Calculated properties

Crystal, Symmetry, Case, Theory, Remark, Volume [Å³/atom], experimental value
MgZnO₂, Cm, "ordering with Cm symmetry, 56% of pairs unlike", MACE-MPA-0 (machine-learned potential), -, 12, -
WMoO₆, P4cc, -0.8% (001) biaxial strain, GGA-PBEsol, -, 13, -
MnPtSb, P-43m, -, GGA-PBEsol, -, 20, MnPtSb (F-43m): volume 19.86 Å³/atom (diffraction)
zinc-blende SiGe, F-43m, -, PET-OMAD-S (machine-learned potential), -, 21, -
tin dioxide, P6₂22, -, DFT-LDA, -, 22, SnO2 (P42/mnm): volume 11.91 Å³/atom (diffraction)
CoAl2, P-3m1, -, GGA-PBE, -, 14, -
KBiZr2O6, Amm2, -, GGA-PBE, -, 15, -
AlB₅N₆, P6̄2m, -, GFN1-xTB (tight binding), -, 10, -
FeRu, Pm3̄m, +1% (001) biaxial strain, CHGNet 0.3.0 (machine-learned potential), -, 13, -
Sn₃CuO₄, P4mm, -, vdW-DF-cx, -, 16, -
Nb2TiVO8, Cm, -2.4% biaxial strain in the (001) plane, MACE-MPA-0 (machine-learned potential), -, 13, -
KBr, Pm-3m, -, PET-MAD-S 1.6 (machine-learned potential), -, 32, KBr (Fm-3m): volume 35.94 Å³/atom (diffraction)
Cu₁₀Hg₂Sb₄S₁₃, I4̄2m, -1% (001) biaxial strain, SevenNet-l3i5+D3(BJ) (machine-learned potential), -, 19, -
HgFeAl₄Se₈, F4̄3m, -, GGA-PBEsol, -, 22, -
GaY3N4, P3m1, -, vdW-DF-cx, doubtful: it relaxed to a cell whose proportions differ from the given one's by over 8%, 16, -
wurtzite zinc sulfide, -, -, CHGNet 0.3.0 (machine-learned potential), -, 20, volume 19.81 Å³/atom (diffraction)
CsCl-type MnZn, -, -, GGA-PBEsol, -, 13, volume 14.47 Å³/atom (diffraction)
ε-Au₃In, -, under uniaxial strain of +1.6% in the [100] direction, PET-MAD-S 1.6 (machine-learned potential), -, 19, unstrained Au3In (Pmmn): volume 17.98 Å³/atom (diffraction)
Pt2Pd3Ge2Si3, P3m1, at 5 GPa, r2SCAN meta-GGA, -, 16, -
CuPt-ordered In₂PAs, -, under uniaxial strain of -1% in the [0001] direction, GFN1-xTB (tight binding), -, 27, -
Ag₂CoSn, Fm3̄m, -, AM05, -, 16, -
rock-salt vanadium carbide, -, -, GGA-PBEsol, -, 9, volume 9.14 Å³/atom (diffraction)
Pd₂Na, P6₃/mmc, -2.4% (0001) biaxial strain, PET-MAD-S 1.6 (machine-learned potential), -, 17, -
TaV₂W₃, Cmmm, under uniaxial strain of +1.5% in the [100] direction, PET-OMat-S (machine-learned potential), -, 16, -